First-principles data

crystal, space group, system, experimental value, functional, result
Al4SnSiTe2, #82, -, -, HSE, "calculated direct gap E_g,dir 1.566 eV"
KYHfTiO6, F-43m, at 2 GPa, -, QSGW, "calculated direct gap E_g,dir 4.904 eV"
LiCr2IO6, #146, -, -, GGA-PBEsol, "calculated direct gap E_g,dir 1.072 eV"
cubic perovskite lead hafnium oxide, -, -, "PbHfO3 (perovskite, Pbam): band gap 3.4 eV (optical measurement)", HSE, "calculated direct gap E_g,dir 3.549 eV; median optical transition energy 7.319 eV"
alpha-cristobalite SiO2, P41212, -, "SiO2 (P42/mnm): optical gap 8.75 eV (single crystal, 290 K, optical absorption threshold)", GW (G₀W₀@r²SCAN), "calculated direct gap E_g,dir 8.980 eV"
cubic calcium difluoride, -, uniaxial strain ε = -1% along [111], unstrained CaF2 (Fm-3m): smallest direct gap 12.1 eV (far-UV reflectance), HSE, "calculated direct gap E_g,dir 9.633 eV; hole effective mass (harmonic mean over directions) 1.952 m_0; energy relative to the unstrained structure 0.380 meV/atom; uniaxial stress (tension positive) -0.886 GPa"
CsKTi2O12I2, #5, (001)-plane biaxial strain: +0.8%, -, mBEEF, "calculated direct gap E_g,dir 2.596 eV"
Mg3SnSi2O8, #12, "under biaxial strain of +2% in the (100) plane, other dimensions fixed", -, DD-RSH-CAM, "calculated direct gap E_g,dir 4.778 eV"